DFT results

WC-type VN | DFT (r2SCAN) | plasma frequency 1.63 eV | rms band velocity at the Fermi level 2.99 ×10⁵ m/s | ρ·λ 62.5 ×10⁻¹⁶ Ω m² | plasma frequency along the direction where it is lowest 1.49 eV | maximum Drude plasma frequency 1.69 eV | ρ × λ (best axis) 57.5 ×10⁻¹⁶ Ω m² [experimental value: VN (Fm-3m): plasma energy 8.04 eV (film, 295 K, Drude-Lorentz fit to published optical spectra)]
PrRhSi2 in Cmcm, no. 63 | DFT (r2SCAN) | plasma frequency 4.85 eV | rms band velocity at the Fermi level 6.35 ×10⁵ m/s | ρ·λ 13.9 ×10⁻¹⁶ Ω m² | plasma frequency along the direction where it is lowest 2.94 eV | maximum Drude plasma frequency 5.95 eV | ρ × λ (best axis) 9.39 ×10⁻¹⁶ Ω m²
Cu2In2Sn in C2/c, no. 15 | DFT (r2SCAN) | plasma frequency 5.61 eV | rms band velocity at the Fermi level 8.89 ×10⁵ m/s | ρ·λ 14.8 ×10⁻¹⁶ Ω m² | plasma frequency along the direction where it is lowest 4.95 eV | maximum Drude plasma frequency 6.00 eV | ρ × λ (best axis) 13.5 ×10⁻¹⁶ Ω m²
TiRhAu in Imm2, no. 44 | DFT (r2SCAN) | plasma frequency 3.69 eV | rms band velocity at the Fermi level 4.24 ×10⁵ m/s | ρ·λ 16.7 ×10⁻¹⁶ Ω m² | plasma frequency along the direction where it is lowest 2.97 eV | maximum Drude plasma frequency 4.71 eV | ρ × λ (best axis) 10.6 ×10⁻¹⁶ Ω m²
Hg3PaS2Cl6 in C2/m, no. 12 | r2SCAN+rVV10 | plasma frequency 0.68 eV | rms band velocity at the Fermi level 1.28 ×10⁵ m/s | ρ·λ 263 ×10⁻¹⁶ Ω m² | plasma frequency along the direction where it is lowest 0.54 eV | maximum Drude plasma frequency 0.83 eV | ρ × λ (best axis) 169 ×10⁻¹⁶ Ω m²
Ho3WB7 in Cmcm, no. 63 | DFT (r2SCAN) | plasma frequency 1.55 eV | rms band velocity at the Fermi level 3.15 ×10⁵ m/s | ρ·λ 71.1 ×10⁻¹⁶ Ω m² | plasma frequency along the direction where it is lowest 1.39 eV | maximum Drude plasma frequency 1.79 eV | ρ × λ (best axis) 55.2 ×10⁻¹⁶ Ω m²
NbAuZn in I4mm, no. 107 | DFT (r2SCAN) | plasma frequency 5.29 eV | rms band velocity at the Fermi level 7.40 ×10⁵ m/s | ρ·λ 13.6 ×10⁻¹⁶ Ω m² | plasma frequency along the direction where it is lowest 4.34 eV | maximum Drude plasma frequency 5.70 eV | ρ × λ (best axis) 11.6 ×10⁻¹⁶ Ω m²
ScIrZn2 in Pmmn, no. 59 | DFT (r2SCAN) | plasma frequency 4.17 eV | rms band velocity at the Fermi level 4.79 ×10⁵ m/s | ρ·λ 15.2 ×10⁻¹⁶ Ω m² | plasma frequency along the direction where it is lowest 3.99 eV | maximum Drude plasma frequency 4.29 eV | ρ × λ (best axis) 14.3 ×10⁻¹⁶ Ω m²
ordered Sc2Te2.5S0.5 in C2/m, no. 12 | r2SCAN+rVV10 | plasma frequency 1.49 eV | rms band velocity at the Fermi level 3.49 ×10⁵ m/s | ρ·λ 82.1 ×10⁻¹⁶ Ω m² | plasma frequency along the direction where it is lowest 1.21 eV | maximum Drude plasma frequency 1.80 eV | ρ × λ (best axis) 61.7 ×10⁻¹⁶ Ω m²
SrPdPt2Ge2 in P-3m1, no. 164 | DFT (r2SCAN) | plasma frequency 5.91 eV | rms band velocity at the Fermi level 8.12 ×10⁵ m/s | ρ·λ 12.8 ×10⁻¹⁶ Ω m² | plasma frequency along the direction where it is lowest 1.87 eV | maximum Drude plasma frequency 7.12 eV | ρ × λ (best axis) 9.05 ×10⁻¹⁶ Ω m²
Co5AuS8 in F-43m, no. 216 | DFT (r2SCAN) | plasma frequency 1.79 eV | rms band velocity at the Fermi level 2.57 ×10⁵ m/s | ρ·λ 42.0 ×10⁻¹⁶ Ω m² | transport spin polarization 100 %
Y8PtAs3Se4 in R-3m | DFT (r2SCAN) | plasma frequency 2.22 eV | rms band velocity at the Fermi level 3.03 ×10⁵ m/s | ρ·λ 34.4 ×10⁻¹⁶ Ω m² | plasma frequency along the direction where it is lowest 2.20 eV | maximum Drude plasma frequency 2.26 eV | ρ × λ (best axis) 33.8 ×10⁻¹⁶ Ω m²
W3Ir5 in Cmmm, no. 65 | DFT (r2SCAN) | plasma frequency 4.91 eV | rms band velocity at the Fermi level 4.86 ×10⁵ m/s | ρ·λ 10.7 ×10⁻¹⁶ Ω m² | plasma frequency along the direction where it is lowest 4.80 eV | maximum Drude plasma frequency 4.99 eV | ρ × λ (best axis) 10.5 ×10⁻¹⁶ Ω m²
YAuZn4 in P-6m2 | DFT (r2SCAN) | plasma frequency 5.08 eV | rms band velocity at the Fermi level 7.18 ×10⁵ m/s | ρ·λ 15.0 ×10⁻¹⁶ Ω m² | plasma frequency along the direction where it is lowest 4.73 eV | maximum Drude plasma frequency 5.71 eV | ρ × λ (best axis) 12.8 ×10⁻¹⁶ Ω m²
Fe2MnAl in I4mm, no. 107 | DFT (r2SCAN) | plasma frequency 2.34 eV | rms band velocity at the Fermi level 1.91 ×10⁵ m/s | ρ·λ 18.6 ×10⁻¹⁶ Ω m² | plasma frequency along the direction where it is lowest 1.63 eV | maximum Drude plasma frequency 2.62 eV | ρ × λ (best axis) 14.5 ×10⁻¹⁶ Ω m²
VSnSb in Fddd, no. 70 | DFT (r2SCAN) | plasma frequency 1.90 eV | rms band velocity at the Fermi level 2.56 ×10⁵ m/s | ρ·λ 38.1 ×10⁻¹⁶ Ω m² | plasma frequency along the direction where it is lowest 1.39 eV | maximum Drude plasma frequency 2.17 eV | ρ × λ (best axis) 31.7 ×10⁻¹⁶ Ω m²
MgCu6Zn6 in Immm, no. 71 | DFT (r2SCAN) | plasma frequency 6.71 eV | rms band velocity at the Fermi level 9.34 ×10⁵ m/s | ρ·λ 10.7 ×10⁻¹⁶ Ω m² | plasma frequency along the direction where it is lowest 6.50 eV | maximum Drude plasma frequency 7.10 eV | ρ × λ (best axis) 9.87 ×10⁻¹⁶ Ω m²
Sr2Ga2Ge in C2/m, no. 12 | DFT (r2SCAN) | plasma frequency 2.65 eV | rms band velocity at the Fermi level 5.45 ×10⁵ m/s | ρ·λ 39.2 ×10⁻¹⁶ Ω m² | plasma frequency along the direction where it is lowest 1.13 eV | maximum Drude plasma frequency 4.00 eV | ρ × λ (best axis) 17.8 ×10⁻¹⁶ Ω m²
Mn3Ni9Ga4 in P4/mmm | DFT (r2SCAN) | plasma frequency 5.65 eV | rms band velocity at the Fermi level 6.07 ×10⁵ m/s | ρ·λ 11.2 ×10⁻¹⁶ Ω m² | plasma frequency along the direction where it is lowest 5.40 eV | maximum Drude plasma frequency 6.13 eV | ρ × λ (best axis) 9.03 ×10⁻¹⁶ Ω m²
Mg5Rh3 in I4/mmm, no. 139 | DFT (r2SCAN) | plasma frequency 4.84 eV | rms band velocity at the Fermi level 7.05 ×10⁵ m/s | ρ·λ 15.5 ×10⁻¹⁶ Ω m² | plasma frequency along the direction where it is lowest 4.78 eV | maximum Drude plasma frequency 4.97 eV | ρ × λ (best axis) 15.3 ×10⁻¹⁶ Ω m²
Y2Pd5Au5 in C2/m | DFT (r2SCAN) | plasma frequency 4.00 eV | rms band velocity at the Fermi level 6.32 ×10⁵ m/s | ρ·λ 20.7 ×10⁻¹⁶ Ω m² | plasma frequency along the direction where it is lowest 2.92 eV | maximum Drude plasma frequency 4.85 eV | ρ × λ (best axis) 14.8 ×10⁻¹⁶ Ω m²
Y3MgRh2 in P4/mmm, no. 123 | DFT (r2SCAN) | plasma frequency 4.35 eV | rms band velocity at the Fermi level 5.39 ×10⁵ m/s | ρ·λ 15.0 ×10⁻¹⁶ Ω m² | plasma frequency along the direction where it is lowest 3.62 eV | maximum Drude plasma frequency 4.67 eV | ρ × λ (best axis) 13.9 ×10⁻¹⁶ Ω m²
Au2ZrGa in I4/mmm, no. 139 | DFT (r2SCAN) | plasma frequency 5.38 eV | rms band velocity at the Fermi level 6.56 ×10⁵ m/s | ρ·λ 12.1 ×10⁻¹⁶ Ω m² | plasma frequency along the direction where it is lowest 4.99 eV | maximum Drude plasma frequency 6.08 eV | ρ × λ (best axis) 9.11 ×10⁻¹⁶ Ω m²
Mn2FeNi in I-4m2, no. 119 | DFT (r2SCAN) | plasma frequency 4.37 eV | rms band velocity at the Fermi level 3.94 ×10⁵ m/s | ρ·λ 11.1 ×10⁻¹⁶ Ω m² | plasma frequency along the direction where it is lowest 4.06 eV | maximum Drude plasma frequency 4.93 eV | ρ × λ (best axis) 8.81 ×10⁻¹⁶ Ω m²